Simulation summary

crystal, symmetry, system, method, remark, result, experimental value
Al₂LaPtGa, No. 107, -, r2SCAN meta-GGA, -, mean atomic volume 20 Å³ per atom, -
Rb₂TlI₃, No. 71, biaxially strained by -0.75% in the (001) plane, DFT-LDA, -, calculated minimum direct band gap 3.107 eV, -
NaKSe, No. 166, -, PBEsol+D3, -, mean atomic volume 32 Å³ per atom, NaKSe (Pnma): volume 28.00 Å³/atom (diffraction)
UNI, No. 129, -, LDA+U, -, mean atomic volume 24 Å³ per atom, volume 24.43 Å³/atom (diffraction)
ordered In₀.₅Ga₀.₂₅Al₀.₂₅Se, No. 5, -, HSE06 hybrid DFT, -, calculated bandgap 1.8 eV, -
Lu₃SeP₂, No. 71, -, WC, -, mean atomic volume 21 Å³ per atom, -
W₄NiGaC₂, No. 187, -, MACE-MPA-0 (machine-learned potential), -, lowest optical phonon frequency at Γ (imaginary shown as negative) 48.48 cm^-1, -
ordered Cs₀.₅Rb₀.₅SrBi, No. 99, -, DFT (PBEsol), -, mean atomic volume 47 Å³ per atom, -
wurtzite boron monoarsenide, -, -, GFN1-xTB (tight binding), -, mean atomic volume 13 Å³ per atom, BAs (F-43m): volume 13.63 Å³/atom (diffraction)
Hg3SbAs2P3, P31m, -, rVV10, -, bulk modulus B0 24 GPa, -
MgVAsO₂F₈, No. 8, in the MgNbVO₂F₈ lattice, rVV10, -, lowest optical phonon frequency at Γ (imaginary shown as negative) 51.89 cm^-1, -
Fe2Co, Cmmm, -, HISS, -, density of states within about 0.2 eV of the Fermi energy 0.232 states/eV per atom; spin polarization near the Fermi level -23.76 %; largest atomic spin magnetic moment 3.313 μ_B, -
Ra₂AsI, No. 166, -, DFT (PBEsol), -, mean atomic volume 44 Å³ per atom, -
MnGaGe, No. 129, -, DFT-LDA, -, magnetic moment per atom 0.7 Bohr magnetons per atom, saturation moment per atom 0.553 μB (Cu2Sb type)
KTaO₂, No. 194, -, DFT-LDA, -, mean atomic volume 12 Å³ per atom, -
AcAgOSe, P4/nmm, +0.5% biaxial strain in the (110) plane, MACE-MPA-0+D3(BJ) (machine-learned potential), -, strain energy 0.458 meV per atom; average of the two in-plane principal stresses (tension taken as positive) 0.719 GPa, -
ZrRhPdAu, No. 47, -0.8% [010] uniaxial strain, HSE06 hybrid DFT, -, calculated bandgap 0.0 eV, -
Ba₂LaRuO₆, No. 148, +2% [0001] uniaxial strain, HSE06 hybrid DFT, not the ground state, "largest atomic spin magnetic moment 1.889 μ_B; strain energy 1.845 meV per atom; uniaxial stress (+ tensile, − compressive) 1.767 GPa", "unstrained Ba2LaRuO6 (P-1): ordered moment 1.96 μB (powder, for Ru, neutron diffraction)"
rhombohedral Al4C3, R-3m, -3% uniaxial strain along [1-100], r2SCAN meta-GGA, -, calculated bandgap 1.3 eV, unstrained Al4C3 (R-3m): band gap 2.0 eV (approximate value)
PbLa₂SnO₆, No. 146, -, DFT (PBEsol), -, mean atomic volume 16 Å³ per atom, -
SnClI, No. 62, -, r²SCAN+rVV10, -, a-axis lattice constant 8.526 Å; unit cell dimension b 4.384 Å; unit-cell edge length c 10.14 Å; theoretical density 4.926 g cm⁻³; mean nearest-neighbor separation 2.769 Å, "a = 8.42, b = 4.43, c = 10.04 Å (X-ray diffraction, on the paper's own axes)"
CsRbSr2As2, P4mm, -, LAK, -, mean atomic volume 41 Å³ per atom, -
ZnZrTa, Cmme, -, r2SCAN meta-GGA, doubtful, lowest optical phonon frequency at Γ (imaginary shown as negative) 48.63 cm^-1, -
CoB, P-6m2, -, r2SCAN meta-GGA, -, mean atomic volume 8 Å³ per atom, CoB (Pnma): volume 7.86 Å³/atom (diffraction)